{"formula": "PdSe2", "sg": "Pa-3", "case": "(001) surface, 9.4 Å film", "xc": "PBE", "surface energy [J/m2]": 0.21}
{"formula": "Li2CO3", "sg": "C2/m", "xc": "PBE", "remark": "doubtful: it includes the strain energy of another functional's geometry", "formation energy [eV/atom]": -1.80, "lab value": "Li2CO3 (monoclinic, C2/c): formation enthalpy -1213 kJ/mol"}
{"formula": "RbLaAu4O8", "sg": "I-4", "xc": "LDA", "calculated widest gap near the Fermi level [eV]": 1.406, "calculated gap between filled and empty levels [eV]": 1.406}
{"formula": "CuO2Sn", "sg": "P4mm, #99", "case": "substitutional In impurity at the Cu site (In_Cu), substitution level 1/8", "xc": "LDA", "density of states within about 0.4 eV of the Fermi level [states/eV per atom]": 0.311}
{"formula": "AuPdSn2", "case": "film, in (11-20) orientation,, slab thickness of about 8 Å", "xc": "PBEsol", "calculated band gap [eV]": 0.00}
{"formula": "Cu", "sg": "Fm-3m", "case": "(110) surface, 8.8 Å film", "xc": "PBE+D3(BJ)", "density of states within about 0.2 eV of the Fermi level [states/eV per atom]": 0.290}
{"formula": "Mo3NbV2S12", "case": "sheet", "xc": "LDA", "remark": "doubtful: it includes the strain energy of another functional's geometry", "formation energy [eV/atom]": -1.03}
{"formula": "monoclinic hafnium oxide", "sg": "P21/c, #14", "case": "(010) surface, 5.2 Å thin film", "xc": "PBEsol", "ionization potential [eV]": 3.86}
{"formula": "Al2C4Nb3Ti3", "sg": "P-3m1, #164", "xc": "PBEsol", "density of states within about 0.4 eV of the Fermi level [states/eV per atom]": 0.315}
{"formula": "BaBiGaO2Sr5", "sg": "P4/mmm, #123", "xc": "PBE", "formation energy [eV/atom]": -1.39}
{"formula": "InCrO3", "sg": "R3c", "xc": "PBEsol", "lattice constant a [Å]": 5.258, "lattice constant c [Å]": 13.62}
{"formula": "LuSbZr", "sg": "I4/mmm, #139", "case": "(100) surface, 8.5 Å thin film", "xc": "PBE", "mean distance to the nearest neighbour [Å]": 3.045, "distance between the film's outermost nuclei [Å]": 6.720, "shortest distance between two atoms [Å]": 2.994}
{"formula": "rock-salt SrO", "sg": "Fm-3m", "case": "(110) surface, 5.4 Å film", "xc": "r²SCAN", "ionization potential [eV]": 2.87}
{"formula": "thortveitite-type scandium disilicate", "xc": "PBE", "lattice constant a [Å]": 6.551, "lattice constant b [Å]": 8.575, "lattice constant c [Å]": 4.733, "lab value": "a = 6.503, b = 8.498, c = 4.682 Å (structure refinement, on the paper's own axes)"}
{"formula": "CGe3", "sg": "P3m1, #156", "case": "(11-20) surface, 5.4 Å thin film", "xc": "PET-OMat-S (machine-learned potential)", "surface energy [J/m2]": 0.50}
{"formula": "SnSi4Ge5", "sg": "Cm", "case": "neutral Ge vacancy (next to 4 Si), 30-atom cell, from the pure elements", "xc": "MACE-MPA-0 (machine-learned potential)", "formation energy [eV]": 1.20}
{"formula": "AlAs3Ga2", "sg": "P3m1, #156", "case": "(11-20) surface, 8.1 Å thin film", "xc": "PBEsol", "ionization potential [eV]": 5.13}
{"formula": "Ru5Si3", "sg": "Pbam, #55", "case": "(100) surface, 10.4 Å thin film", "xc": "PET-OMat-S (machine-learned potential)", "surface energy [J/m2]": 2.42}
{"formula": "AlAs2Ga2P", "sg": "I-4m2, #119", "case": "(100) surface, 4.0 Å thin film", "xc": "PBEsol", "ionization potential [eV]": 5.43}
{"formula": "ZrGeO4 (zirconium germanate)", "sg": "I-4m2, #119", "case": "(100) surface, 7.6 Å thin film", "xc": "r²SCAN", "remark": "doubtful: it includes the strain energy of another functional's geometry", "surface energy [J/m2]": 0.97}
{"formula": "lautite (CuAsS)", "sg": "Pnma", "case": "(001) surface, 8.0 Å film", "xc": "r²SCAN", "remark": "doubtful: it includes the strain energy of another functional's geometry", "surface energy [J/m2]": 1.08}
{"formula": "Cl5K4Na", "sg": "C2/m, #12", "case": "(100) surface, 19.1 Å thin film", "xc": "LDA", "ionization potential [eV]": 4.56}
{"formula": "S3SeW2", "sg": "P3m1, #156", "case": "neutral S-site vacancy (V_S) (site 3 of 3), 24-site supercell, all Δμ = 0 relative to the elemental phases", "xc": "PET-MAD-S 1.6+D3(BJ) (machine-learned potential)", "formation energy [eV]": 3.86}
{"formula": "Al3InNSb3", "sg": "R3m, #160", "xc": "LDA", "formation energy [eV/atom]": -0.15}